Within PBE, TaNb2CN2 (P-6m2) is found to have an electronic density of states near the Fermi level (within about 0.2 eV) of 0.401 states/eV per atom. Experimentally, CsYHgSe3 (Cmcm) has a volume of 30.65 Å³/atom (153 K, diffraction). Within PET-OMat-S (machine-learned potential), CsYHgSe3 (Cmcm) is found to have a mean atomic volume of 32.9 Å³ per atom. Sn5Si3 (P-43m) was studied in PET-OMat-S (machine-learned potential), where its enthalpy of formation equals 0.14 eV atom⁻¹. Within PET-OMAD-S (machine-learned potential), Al2PBi (R3m) is found to have an enthalpy of formation of -0.11 eV atom⁻¹. SiGe5N8 (Pm) (+0.75% biaxial strain in the (001) plane) was studied in LDA, where its CBM effective mass equals 0.31 m₀. Within PBE, Ba2ZrVS6 (P-3m1) is found to have an a of 6.866 Å, a length of lattice vector c of 5.912 Å, a volumetric mass density of 4.191 g/cm^3, an average distance from each atom to its closest neighbor of 2.611 Å, a shortest S–neighbor distance in the first coordination shell of 2.410 Å and a longest center-to-vertex distance in the S coordination polyhedron of 2.542 Å. InNb2AsS4 (P-3m1) was studied in PBE, where its mean atomic volume equals 20.3 Å³ per atom. TiSi2C3 (P3m1) was studied in PBEsol, where its mean atomic volume equals 11.2 Å³ per atom. Within SevenNet-l3i5 (machine-learned potential), CaCuOS (Pmmm) (remark: without LO-TO splitting) is found to have an ω_max(Γ) of 369 cm-1. Within PBE, a two-dimensional structure of HfZrSe4 (+3% biaxial strain in its plane) is found to have an average distance from each atom to its closest neighbor of 2.711 Å, a distance between the outermost atomic planes of 3.056 Å, a shortest Zr–neighbor distance in the first coordination shell of 2.729 Å and a longest center-to-vertex distance in the Zr coordination polyhedron of 2.732 Å. Within revPBE, Nb2Ta3C5 (R3m) is found to have an electronic density of states near the Fermi level (within about 0.2 eV) of 0.455 states/eV per atom. ScBN2 (R3m) was studied in PET-OMat-S (machine-learned potential) (remark: without LO-TO splitting), where its ω_max(Γ) equals 966 cm-1.